Task: estimate the LDA result for Sn-site Sb (site 1 of 2) in HfZrSn2Se8 (P3m1) (1 in 6) (remark: doubtful: it includes the strain energy of another functional's geometry).
Answer: energy of substitution 0.67 eV

Q: What does PBEsol give for UN (Fm-3m)?
A: The c44 is 39.09 GPa, the largest single-site spin moment (m_max) is 0.880 μ_B, the Hill-averaged Poisson ratio is 0.366, the aggregate compressional wave velocity V_P is 4.697 km/s, the aggregate shear-wave velocity V_S is 2.160 km/s and the θ_D^el is 301.2 K.
When it is measured, the ordered moment is 0.75 μB (NaCl type, for U, 0 K, neutron diffraction), the Poisson's ratio is 0.25 (ceramic, sintered, corrected for porosity), the longitudinal speed of sound is 4.802 km/s (polycrystal, ultrasonic pulse-echo), the transverse speed of sound is 2.75 km/s (polycrystal, ultrasonic pulse-echo) and the Debye temperature is 366 K (rock-salt).